{"compound": "orthorhombic CuGeO3", "method": "LC-ωPBE", "remark": "not the ground state", "theoretical largest gap near E_F [eV]": 8.546, "theoretical highest occupied to lowest unoccupied eigenvalue gap [eV]": 8.546, "highest spin magnetic moment among all atomic sites [Bohr magnetons]": 0.770, "expt.": "band gap 3.5 eV (orthorhombic chain germanate, optical absorption)"}
{"compound": "ordered NbMoS1.5Se2.5", "space_group": "Cm", "system": "2D slab, N = 2 layers", "method": "HISS", "remark": "doubtful", "electron affinity [eV]": 5.93}
{"compound": "MoReSn2S8", "space_group": "P-6m2", "system": "Al substituting for Sn, 25% Al", "method": "r2SCAN-L", "density of states N(E) averaged over approximately E_F ± 0.4 eV [states/eV per atom]": 0.325}
{"compound": "Ta4AuSiC2", "space_group": "P-6m2", "method": "r²SCAN", "density of states N(E) averaged over approximately E_F ± 0.2 eV [states/eV per atom]": 0.381}